Computed values

| Crystal | Space group | System | Method | Remark | Result | experimental value |
|---|---|---|---|---|---|---|
| LiTiRhPb | F-43m | - | mTASK | doubtful | electron band mass 6.91 m_e | - |
| Mg3Zn2Te5 | I-4m2 | - | PET-MAD-S 1.6 (machine-learned potential) | - | lowest zone-center optical phonon frequency (negative if imaginary) 34.68 cm⁻¹ | - |
| MgAl5 | P-62m | lattice fixed to that of MgGa5 | AM05 | - | theoretical VBM–CBM gap 0.00 eV | - |
| Fe3Ti2Si | P-3m1 | - | r2SCAN | - | density ρ 6.867 g/cm³; ⟨d_NN⟩ 2.446 Å; lattice parameter a 4.038 Å; cell parameter along the c axis 4.990 Å; average distance from Si to its 8 nearest neighbors 2.481 Å; average distance from Ti to its 8 nearest neighbors 2.480 Å | - |
| BaSrPBr | R3m | - | HSE06 | - | theoretical smallest direct gap 2.399 eV | - |
| Bi3SbSe2Te4 | R3m | under uniaxial strain of -1.5% in the [1-100] direction | GFN1-xTB (tight binding) | - | average volume per atom 28.5 A^3/atom | - |
| Ag3Co | I4/mmm | - | PET-OMat-S (machine-learned potential) | not the ground state | G_H 26.01 GPa; Young's modulus (Voigt–Reuss–Hill average) 71.55 GPa; elastic stiffness constant C11 115.0 GPa; elastic stiffness constant C12 85.46 GPa; elastic stiffness constant C13 86.75 GPa; elastic stiffness constant C33 113.5 GPa | - |
| MgZn5Se4Te2 | P3m1 | - | PBEsol | - | elastic stiffness constant C13 33.30 GPa; elastic stiffness constant C33 104.7 GPa; elastic stiffness constant C44 17.16 GPa; Poisson's ratio (Voigt–Reuss–Hill average) 0.322; polycrystalline P-wave velocity 4.069 km/s; transverse elastic wave velocity in the polycrystal 2.084 km/s | - |
| Rb4MgP2 | R-3m | - | HSEsol | - | lowest zone-center optical phonon frequency (negative if imaginary) 38.41 cm⁻¹ | - |
| Hf2Sn2Se3S5 | Cm | - | HSE06+D3(BJ) | - | average volume per atom 22.8 A^3/atom | - |
| AlBN2 | P-4m2 | under an applied pressure of 2.5 GPa | LDA | - | average volume per atom 7.8 A^3/atom | - |
| ordered CdSe0.6Te0.4 | Imm2 | - | r2SCAN | - | theoretical VBM–CBM gap 0.76 eV | CdSe0.6Te0.4 (hexagonal, P63mc): band gap = 1.55 eV (film, optical absorption) |
| FeP2 | Immm | - | RPA@PBEsol | doubtful: it includes the strain energy of another functional's geometry | ΔH_f -0.10 eV atom⁻¹ | FeP2 (Pnnm): formation enthalpy = -46 kcal/mol (298 K) |
| In2Ga3BP6 | Pmm2 | - | HSE06 | - | theoretical VBM–CBM gap 1.16 eV | - |
| Y4HfZrP6 | Cmmm | - | PBEsol | doubtful: it relaxed to a cell whose proportions differ from the given one's by over 8% | average volume per atom 20.3 A^3/atom | - |
| K2TeBr3Cl3 | Cm | lattice fixed to that of Rb2TeBr3Cl3 | r2SCAN | - | ⟨d_NN⟩ 2.755 Å; K-site bond length averaged over the 12 nearest neighbours 3.778 Å | - |